Simulation summary

| compound | space group | theory | result | observed |
|---|---|---|---|---|
| KPN2 | I-42d | HSE06 | calculated direct band gap 5.27 eV | - |
| rocksaline MgMoN2 | - | r2SCAN | calculated direct band gap 1.79 eV | - |
| Hf2ZrN4 | R-3m | PBE | calculated direct band gap 1.22 eV | - |
| LiBaSb | P63/mmc | PBE | calculated direct band gap 0.92 eV | - |
| Cs2Nb3O5Cl7 | C2/c | r²SCAN+rVV10 | calculated direct band gap 2.85 eV | - |
| Li3NbS4 | I-42m | HSE06 | calculated direct band gap 3.63 eV; calculated density 2.31 g/cm³; energy relative to the most stable decomposition products 27 meV/atom | Li3NbS4 (rock salt): density 2.92 g/cm³ (powder, mechanochemically prepared, may contain amorphous phase, gas pycnometry) |
| K13Fe4O17 | P-1 | r²SCAN+U | calculated direct band gap 0.57 eV | - |
| BaTeO3 | P21/m | HSE06 | calculated direct band gap 3.91 eV | smallest direct gap 3.8 eV (powder, diffuse reflectance) |
| K2La2Ti3O10 | I4/mmm | HSE06 | calculated direct band gap 3.76 eV | - |
| MnCr2WO8 | Immm | r²SCAN+U | calculated direct band gap 0.35 eV | - |
| SbB2O4F | Pmn21 | r²SCANh | calculated direct band gap 6.01 eV; calculated band gap with SOC 5.26 eV; calculated density 3.57 g/cm³; energy relative to the most stable decomposition products 45 meV/atom | - |
| MgAlSbSe | Pmn21 | HSE06 | calculated direct band gap 2.12 eV | - |
| KMn2NS | I4mm | HSE06 | calculated direct band gap 2.14 eV | - |
| NbI2Cl2 | Immm | HSE06 | calculated direct band gap 1.86 eV | - |
| Cs2HgGeTe4 | I-42m | HSE06 | calculated direct band gap 1.61 eV | - |
| CrAsO4 | P21/c | r²SCAN+U | calculated direct band gap 2.58 eV | - |
| NaLu2NbO6 | Pnnm | HSE06 | calculated direct band gap 5.00 eV; calculated density 6.97 g/cm³ | - |
| MnNbBr6 | Pnnm | r²SCAN+U+rVV10 | calculated direct band gap 0.41 eV | - |
| BaAlF5 | P21 | HSE06 | calculated direct band gap 10.01 eV | - |
| CsGeBr3 | Amm2 | HSE06 | calculated direct band gap 1.51 eV | - |
| TlCo3TeO8 | R-3m | HSE06 | calculated direct band gap 3.39 eV | - |
| high cristobalite (SiO2) | - | PBE | calculated direct band gap 5.37 eV | SiO2 (P42/mnm): optical gap 8.75 eV (single crystal, 290 K, optical absorption threshold) |
| wurtz-stannite Ag2HgGeS4 | Pmn21 | HSE06 | calculated direct band gap 1.35 eV | - |
| KAuO2 | Pmmm | r2SCAN | calculated direct band gap 2.01 eV | - |
| palmierite (K2Pb(SO4)2) | - | HSE06 | calculated direct band gap 6.19 eV; calculated density 4.24 g/cm³; energy relative to the most stable decomposition products -10 meV/atom | density 4.352 g/cm³ (trigonal, calculated from lattice parameters, X-ray) |
| Be3O2F2 | Cmc21 | r2SCAN | calculated direct band gap 8.46 eV | - |
| Ag2SrGeS4 | I-42m | HSE06 | calculated direct band gap 1.86 eV | - |
| double perovskite Sr2NiUO6 | - | r2SCAN | calculated direct band gap 1.35 eV | - |
| RbNa2AuS2 | C2/c | HSE06 | calculated direct band gap 3.55 eV; calculated density 3.99 g/cm³; energy relative to the most stable decomposition products 22 meV/atom | - |
| LaTaON2 | Fmmm | HSE06 | calculated direct band gap 1.68 eV; calculated density 9.28 g/cm³ | LaTaON2 (alloy, Imma): band gap 2.0 eV (optical measurement) |
| wulfenite (PbMoO4) | I41/a | PBE | calculated direct band gap 2.93 eV | - |
| PbBrF | P4/nmm | HSE06 | calculated direct band gap 3.59 eV; calculated density 7.32 g/cm³; energy relative to the most stable decomposition products -19 meV/atom | - |